DFT results

Ni2RuSi3 in P4/mmm, constrained to the RuNi2Ga3 lattice
functional: HISS
DOS near EF (about ±0.2 eV): 0.177 states/eV per atom

Ca2S3Y in P-3m1
functional: DFT-PBEsol
DOS near EF (about ±0.2 eV): 0.215 states/eV per atom
Hill-averaged shear modulus GH: 49.08 GPa
isotropic Young's modulus in the Voigt–Reuss–Hill (VRH) scheme: 120.5 GPa
second-order elastic constant C11: 136.4 GPa
second-order elastic constant C12: 36.15 GPa
second-order elastic constant C13: 48.99 GPa

Al2LaPt3 in P6/mmm, strained +4.5% in shear between [0001] and [11-20]
functional: HSE12s
DOS near EF (about ±0.2 eV): 0.305 states/eV per atom
strain energy: 8.657 meV atom⁻¹
shear stress τ: 3.381 GPa

PtRhTiZn in I-4m2
functional: HISS+SOC
DOS near EF (about ±0.2 eV): 0.261 states/eV per atom
avg. Fermi velocity vF: 7.612 10⁵ m/s

TaW in Cmmm
functional: rSCAN
DOS near EF (about ±0.2 eV): 0.741 states/eV per atom
avg. Fermi velocity vF: 6.445 10⁵ m/s

AgNaCu2Se2 in P-3m1
functional: WC
DOS near EF (about ±0.2 eV): 0.046 states/eV per atom

fcc Cu, strained +1.8% in shear between [001] and [110]
functional: rSCAN
DOS near EF (about ±0.2 eV): 0.283 states/eV per atom
avg. Fermi velocity vF: 11.54 10⁵ m/s
strain energy: 0.944 meV atom⁻¹
shear stress τ: 1.562 GPa

TiZn2 in P-3m1
functional: vdW-DF3-opt2
DOS near EF (about ±0.2 eV): 0.595 states/eV per atom

AuLaPd2 in R3m, constrained to the LaAuCu2 lattice
functional: OFR2
DOS near EF (about ±0.2 eV): 0.593 states/eV per atom
avg. Fermi velocity vF: 3.673 10⁵ m/s

GaMn3 in Fm-3m
functional: DFT-HSE06
DOS near EF (about ±0.2 eV): 0.317 states/eV per atom
spin polarisation near the Fermi level: -9.25 %
largest single-site spin moment (m_max): 4.421 μB
measured: GaMn3 (I4/mmm): ordered moment = 2 μB (powder, for Mn, neutron diffraction)

Ti4IrAg in P4/mmm, at 4 GPa
functional: DFT-HSE06
DOS near EF (about ±0.2 eV): 0.342 states/eV per atom

La2YSn in P4/mmm
functional: DFT-r2SCAN
DOS near EF (about ±0.2 eV): 1.181 states/eV per atom
avg. Fermi velocity vF: 3.230 10⁵ m/s
free-carrier plasma energy averaged over all directions: 3.479 eV
basal-plane Drude plasma energy ħω_p: 3.448 eV
Drude plasma frequency for light polarized along c: 3.541 eV
⟨ρλ⟩ (orientational average): 16.61 10⁻¹⁶ Ω m²

AsGeNb in P4/nmm
functional: MS0
DOS near EF (about ±0.2 eV): 0.264 states/eV per atom

Ge2Pb in I4_1/amd
functional: DFT-r2SCAN
DOS near EF (about ±0.2 eV): 0.144 states/eV per atom

Ni5PtSn2 in I4/mmm
functional: DFT-r2SCAN
remark: doubtful: the average over energy may be far from the value at the Fermi level itself, and can even change the other way
DOS near EF (about ±0.2 eV): 0.540 states/eV per atom

CuNbNi6 in Cmmm, under biaxial strain of -3% in the (001) plane, other dimensions fixed
functional: DFT-PBEsol
DOS near EF (about ±0.2 eV): 0.940 states/eV per atom
strain energy: 34.76 meV atom⁻¹
average in-plane stress (σxx + σyy)/2 (tensile > 0): -17.92 GPa

C2Nb3Si2V in P3m1
functional: DFT-HSE06
DOS near EF (about ±0.2 eV): 0.267 states/eV per atom

MoTi in I4/mmm, constrained to the TiNb lattice
functional: rev-vdW-DF2
DOS near EF (about ±0.2 eV): 1.508 states/eV per atom

Au3LiY4 in P4/mmm
functional: DFT-HSE06
DOS near EF (about ±0.2 eV): 0.472 states/eV per atom

BaGaGeSr in Amm2
functional: DFT (LDA)
DOS near EF (about ±0.2 eV): 0.627 states/eV per atom
avg. Fermi velocity vF: 2.503 10⁵ m/s

Ag3SrZn2 in P6/mmm, constrained to the SrMg2Ag3 lattice
functional: DFT-HSE06
DOS near EF (about ±0.2 eV): 0.284 states/eV per atom

GeORu2 in R3m
functional: DFT (LDA)
DOS near EF (about ±0.2 eV): 0.749 states/eV per atom
avg. Fermi velocity vF: 2.914 10⁵ m/s

HfTa2W5 in P-4m2
functional: DFT-r2SCAN
DOS near EF (about ±0.2 eV): 0.713 states/eV per atom

TiRu7 in Fm-3m
functional: DFT-HSE06
remark: doubtful
DOS near EF (about ±0.2 eV): 0.988 states/eV per atom